Calculated properties

Q: What does HSE06 hybrid DFT give for NaLuTe2 (P63/mmc)?
A: The theoretical E_g (direct) is 2.67 eV.

Q: What does HSE06 hybrid DFT give for Ir₂LuTe₄I₃ (No. 2)?
A: The theoretical E_g (direct) is 1.04 eV.

Task: estimate the HSEsol result for CsCdBr3 (P63/mmc).
Answer: theoretical E_g (direct) 4.10 eV, calculated density 4.71 g/cm^3 and ΔE vs. competing phases -16 meV per atom
When CsCdBr3 (P63/mmc) is measured, the optical gap is 4.1 eV (experimental value quoted from earlier work) and the density is 4.77 g/cm³ (hexagonal).

Task: estimate the HSE06 hybrid DFT result for Be₅CaN₄ (No. 82).
Answer: theoretical E_g (direct) 4.67 eV

Q: What does r2SCAN+U give for TiFeRbO₄ (No. 150)?
A: The theoretical E_g (direct) is 3.23 eV.

Task: estimate the r2SCAN+rVV10 result for CdP₂ (No. 33).
Answer: theoretical E_g (direct) 1.91 eV
Experimentally, CdP2 (P43212) has a band gap of 2.06 eV (single crystal, 300 K).

Task: estimate the HSE06 hybrid DFT result for InBa₃B₉O₁₈ (No. 176).
Answer: theoretical E_g (direct) 7.23 eV

Task: estimate the HSE06 hybrid DFT result for SnBr₂ (No. 60).
Answer: theoretical E_g (direct) 2.63 eV
Experimentally, SnBr2 (Pnma) has a band gap of 3.4 eV (powder, 300 K, diffuse reflectance).